crystal & space group & case & theory & remark & result & measured \\
\hline
HfRhGe & #189 & - & r²SCAN & - & cell parameter a 6.569 Å; c-axis lattice parameter 3.913 Å; crystal density 12.06 g cm⁻³; mean nearest-neighbor separation 2.603 Å; shortest Ge–X distance (X in the first shell) 2.516 Å; longest center-to-vertex distance in the Ge coordination polyhedron 2.798 Å & a = 6.591, c = 3.882 Å (X-ray powder diffraction) \\
Ba$_2$ZrTiO$_6$ & #225 & +2% equibiaxial strain in (001) & r²SCAN & - & softest optical mode frequency at q = 0 (negative if unstable) -132.6 cm⁻¹ & - \\
Heusler AuCuZn2 & Fm-3m & -1% uniaxial strain along [111] & PBE & - & cell parameter a 6.158 Å; crystal density 11.13 g cm⁻³; mean nearest-neighbor separation 2.637 Å; shortest Au–X distance (X in the first shell) 2.653 Å; longest center-to-vertex distance in the Au coordination polyhedron 2.671 Å & unstrained AuCuZn2 (Cu2MnAl type, Fm-3m): a = 6.112 Å \\
β-diniobium nitride & - & - & PBEsol & - & crystal density 8.400 g cm⁻³; mean nearest-neighbor separation 2.145 Å; cell parameter a 5.258 Å; c-axis lattice parameter 4.949 Å; ⟨d$_{NN}$⟩ (Nb site, 3-fold coordination) 2.147 Å & a = 5.267, c = 4.988 Å (β); Nb2N (hexagonal close-packed, P63/mmc): density = 8.08 g/cm³ (pycnometry) \\
L10 FePd & P4/mmm & - & LAK & - & density of states N(E) averaged over approximately E$_F$ ± 0.2 eV 0.531 states/eV per atom; mean Fermi speed 5.732 10⁵ m/s; electron spin polarization in an energy window around E$_F$ -55.10 %; highest spin magnetic moment among all atomic sites 3.226 Bohr magnetons & ordered moment = 3.01 μB (for Fe, extrapolated from room temperature to 0 K, by neutron diffraction) \\
MoSTe & #160 & -1.5% equibiaxial strain in (0001) & PBE+D3(BJ) & - & computed band gap 0.4 eV & - \\
In$_2$NP & #187 & - & PBE+D3 & - & formation energy from the elements 0.6 eV/atom & - \\
Fe$_5$Co$_4$Mn & #123 & - & PBE & doubtful & density of states N(E) averaged over approximately E$_F$ ± 0.2 eV 0.802 states/eV per atom & - \\
GeSi$_3$ & #166 & - & GFN1-xTB (tight binding) & - & elastic modulus C$_{44}$ 39.15 GPa; Poisson's ratio from the Hill-averaged bulk and shear moduli 0.276; theoretical Vickers hardness (H$_v$, empirical model) 6.477 GPa; polycrystalline longitudinal sound velocity 6.927 km s⁻¹; speed of sound (shear waves, polycrystal) 3.853 km s⁻¹; Debye temperature derived from elastic moduli 452.2 K & - \\
Pt$_2$CoNiSi$_4$ & #6 & - & PBEsol & - & crystal density 9.727 g cm⁻³; mean nearest-neighbor separation 2.315 Å; cell parameter a 5.264 Å; unit-cell edge length b 3.454 Å; c-axis lattice parameter 5.823 Å; β (conventional cell) 90.52 ° & - \\
1T-hafnium disulfide & #164 & - & PBE+D3(BJ) & - & elastic modulus C$_{33}$ 43.23 GPa; elastic modulus C$_{44}$ 12.09 GPa; Poisson's ratio from the Hill-averaged bulk and shear moduli 0.209 & - \\
GeSn$_2$N$_4$ & #6 & - & PET-MAD-S 1.6 (machine-learned potential) & - & cell volume per atom 15 Å3/atom & - \\